DFT results

At the r2SCAN level, triclinic In₂K₃Te₄ in P1̄, no. 2 shows a shear modulus of 4 GPa and a Young's modulus of 11 GPa.

According to r2SCAN, an orthorhombic NiZrGe₂(1 0 0) slab in Pbam, no. 55 (ISPIN = 1) has a surface energy of 1.38 J/m².

According to r2SCAN, hexagonal Co₂Fe₃Er in P6/mmm, no. 191 has a bulk modulus of 142 GPa.

At the r2SCAN level, hexagonal NiCo₄Ho in P6̄m2, no. 187 shows a formation energy of -0.13 eV per atom.

At the PBEsol level, the (10-14) surface of calcite-type GaBO3 in R-3c shows an ionization energy of 7.49 eV.

According to r2SCAN+rVV10, TbTaO4 in P2/c (no spin) has a volume of 12.2 Å³ per atom.

According to r2SCAN, hexagonal SnCuGd in P6₃mc, no. 186 has a magnetic moment of 0.00 μB per atom.

At the the study of a defect in DD-RSH-CAM (with r2SCAN's lattice and size correction) level, the Ga_{Se} defect in rhombohedral Ga₄CdAs₄Se in R3m, no. 160 shows a defect's donor level by DD-RSH-CAM, below the conduction-band bottom of 0.48 eV, a defect's acceptor level by DD-RSH-CAM, above the valence-band top of 1.19 eV and a defect's deepest level by DD-RSH-CAM, from the nearer band edge of 0.48 eV.

At the r2SCAN level, tetragonal Pd₃CaP in P4/nmm, no. 129 shows a magnetic moment of 0.00 μB per atom.

At the r2SCAN level, a fluorite-type platinum dialuminide(2 1 1) slab shows a work function of 4.21 eV.

According to r2SCAN+rVV10, the v_{Te}× defect in tetragonal BeCu₂SiTe₄ in I4̄, no. 82 (Te-rich conditions) has a formation energy of 2.75 eV.

According to r2SCAN, CdGa4Sb4S in I-4 has a density of 5.38 g/cm³, an energy above competing phases of 106 meV/atom and a cohesive energy of 2.80 eV/atom.

According to r2SCAN, the (12-1) surface of Li3Cu8 in P-1 has a work function of 3.89 eV.

According to r2SCAN+rVV10, a cubic Na₂KSb(1 1 0) slab in Fm3̄m, no. 225 has a surface energy of 0.49 J/m².

At the r2SCAN level, Hf3O3N2 in Cmcm shows a depth of the self-trapped electron's level of 0.65 eV, an electron self-trapping energy of 0.12 eV and a depth of the level of an electron self-trapped on Hf of 0.65 eV.

At the r2SCAN+rVV10 level, cubic AlIn₇P₈ in F4̄3m, no. 216 shows a formation energy of -0.39 eV per atom.

At the r2SCAN level, orthorhombic CuPd₂Ti in Pmmn, no. 59 shows a shear modulus of 64 GPa and a Young's modulus of 171 GPa.

At the r2SCAN, against HSE06's band edges level, the Li_{Mg} defect in rock-salt magnesium selenide shows a defect's deepest level, from the nearer band edge of 0.22 eV and a defect's acceptor level, above the valence-band top of 0.22 eV.

At the r2SCAN level, triclinic RhHg₃Mg₈S₁₂ in P1, no. 1 shows a volume of 23.3 Å³ per atom.

Experiment gives FeTe2 (Pnnm) a volume of 21.44 Å³/atom (diffraction). At the r2SCAN level, cubic iron ditelluride in Pa3̄, no. 205 shows a volume of 24.7 Å³ per atom.

At the r2SCAN level, orthorhombic Sn₄Ag₄Dy₃ in Immm, no. 71 shows a formation energy of -0.54 eV per atom.

At the r2SCAN level, monoclinic TiZr₅N₆ in C2/m, no. 12 (element: Zr) shows a mean screening shift of Zr 3d5/2 of 0.25 eV.

At the r2SCAN level, cubic Al₄Cu₃ in Ia3̄d, no. 230 shows a shear modulus of 60 GPa and a Young's modulus of 155 GPa.

According to r2SCAN, rhombohedral SmRbO₂ in R3̄m, no. 166 (remark: 4f moments left out) has a magnetic moment of 0.00 μB per atom.

At the a search for surface states (r2SCAN+rVV10) level, stannite InZn₂CuS₄ in I4̄2m, no. 121 (remark: may differ on a face or cut of like energy) shows a theoretical semilocal surface band gap of 1.05 eV.

At the r2SCAN+rVV10 level, tetragonal MoZrO₄ in I4₁/amd, no. 141 shows a magnetic moment of 0.00 μB per atom.

At the r2SCAN level, orthorhombic Cu₃CoY₄ in Pmm2, no. 25 shows a volume of 21.2 Å³ per atom.

Experiment gives MgAl2O4 (Fd-3m) a formation enthalpy of -2310.4 kJ/mol (spinel, 298 K). According to PBE0, normal spinel magnesium aluminate has a formation energy of -3.12 eV per atom.

According to r2SCAN, an orthorhombic CuSm₂CsSe₄(1 3 1) slab in Cmcm, no. 63 has a surface energy of 0.46 J/m².

According to r2SCAN+rVV10, a tetragonal Zn₂Au₂Ba(1 0 3) slab in P4/nmm, no. 129 has a surface energy of 0.88 J/m².

At the r2SCAN level, orthorhombic Fe₂MnB₄ in Immm, no. 71 shows a largest atomic moment of 2.41 μB, a magnetisation of 0.00 T, a size of the spin polarisation at Fermi level of 0.00 % and a lead of parallel spins over the best other order of -34 meV per magnetic atom.

According to r2SCAN, an orthorhombic Zr₃GeSi(0 0 1) slab in Cmmm, no. 65 (remark: on the Zr side of (001), with the saddle 0.94 eV below the gas) has a barrier to splitting gaseous H2O in r2SCAN of 0.00 eV.